Calculated properties

## triclinic Hg2CuKCl8 (P-1, No. 2)
r2SCAN+rVV10 results
computed minimum direct band gap: 0.91 eV
bandgap calculated with spin–orbit coupling (SOC): 0.75 eV

## monoclinic MoLu2O6 (C2/c, No. 15)
HSE results
computed minimum direct band gap: 3.19 eV
bandgap calculated with spin–orbit coupling (SOC): 3.12 eV

## Mn4(P4O13)(PO4)(P2O7) (P-1)
r2SCAN+U results
computed minimum direct band gap: 1.00 eV

## tetragonal FeGe2O4 (P4122, No. 91)
HSE results
computed minimum direct band gap: 2.61 eV

## monoclinic Cs4AsH (C2/c, No. 15)
HSE results
computed minimum direct band gap: 1.32 eV
bandgap calculated with spin–orbit coupling (SOC): 1.21 eV

## monoclinic Fe2NaFrCl8 (C2/m, No. 12)
r2SCAN+U+rVV10 results
computed minimum direct band gap: 2.76 eV
bandgap calculated with spin–orbit coupling (SOC): 2.71 eV

## RbSeBr3 (P1)
HSE results
computed minimum direct band gap: 2.74 eV
bandgap calculated with spin–orbit coupling (SOC): 2.66 eV

## CsLiMnCl6 (P312)
r2SCAN+U+rVV10 results
computed minimum direct band gap: 1.44 eV

## monoclinic Mn5Co2Sr9O21 (C2/c, No. 15)
HSE results
computed minimum direct band gap: 3.49 eV

## γ-glycine (C2H5O2N)
HSE results
computed minimum direct band gap: 6.93 eV
bandgap calculated with spin–orbit coupling (SOC): 6.88 eV
experiment: optical gap 4.86 eV (UV-vis transmission)

## beta-RuP4
GW (G₀W₀@r2SCAN) results
computed minimum direct band gap: 1.81 eV
Z_VBM: 0.77
quasiparticle renormalization factor Z at the CBM: 0.77
bandgap calculated with spin–orbit coupling (SOC): 1.63 eV
computed spin-orbit-corrected direct band-gap energy: 1.81 eV
experiment: band gap 0.64 eV (h, triclinic, powder, 400 to 550 K, thermal gap, twice the resistivity activation energy, resistivity vs temperature)

## orthorhombic MgLi2H4 (Pbam, No. 55)
HSE results
computed minimum direct band gap: 5.20 eV
bandgap calculated with spin–orbit coupling (SOC): 4.57 eV

## tetragonal InIr2Nb2Sb (I-42d, No. 122)
HSE results
computed minimum direct band gap: 0.97 eV
bandgap calculated with spin–orbit coupling (SOC): 1.00 eV
computed spin-orbit-corrected direct band-gap energy: 1.00 eV

## rhombohedral KHI (R3m, No. 160)
HSE results
computed minimum direct band gap: 5.49 eV
bandgap calculated with spin–orbit coupling (SOC): 5.15 eV
computed spin-orbit-corrected direct band-gap energy: 5.15 eV

## C12H32N2O20P4Sn6 (P-1)
HSE results
computed minimum direct band gap: 4.55 eV
bandgap calculated with spin–orbit coupling (SOC): 4.53 eV
computed spin-orbit-corrected direct band-gap energy: 4.53 eV

## tetragonal Cu3AgCl4 (I-42m, No. 121)
HSE results
computed minimum direct band gap: 2.20 eV
bandgap calculated with spin–orbit coupling (SOC): 2.14 eV

## triclinic C14H10F2O4S2 (P-1, No. 2)
HSE results
computed minimum direct band gap: 3.28 eV
bandgap calculated with spin–orbit coupling (SOC): 3.22 eV

## cubic MgTl6Br8 (Fm-3m, No. 225)
HSE results
computed minimum direct band gap: 3.01 eV
bandgap calculated with spin–orbit coupling (SOC): 2.75 eV
computed spin-orbit-corrected direct band-gap energy: 2.75 eV

## Cu3SeI (P1)
r2SCAN+rVV10 results
computed minimum direct band gap: 0.57 eV
bandgap calculated with spin–orbit coupling (SOC): 0.57 eV

## trigonal Nd2H2SeS (P-3m1, No. 164)
HSE results
remark: 4f levels left out
computed minimum direct band gap: 2.76 eV

## CdI2-type MgI2
HSE results
computed minimum direct band gap: 4.74 eV
bandgap calculated with spin–orbit coupling (SOC): 4.09 eV
computed spin-orbit-corrected direct band-gap energy: 4.37 eV

## rhombohedral InK2AsCl6 (R3, No. 146)
r2SCAN+rVV10 results
computed minimum direct band gap: 1.22 eV

## tetragonal MnNd2BaS5 (I4/mcm, No. 140)
HSE results
remark: 4f levels left out
computed minimum direct band gap: 2.09 eV

## cubic PaLuBa2O6 (Fm-3m, No. 225)
HSE results
computed minimum direct band gap: 5.40 eV
bandgap calculated with spin–orbit coupling (SOC): 5.15 eV
computed spin-orbit-corrected direct band-gap energy: 5.18 eV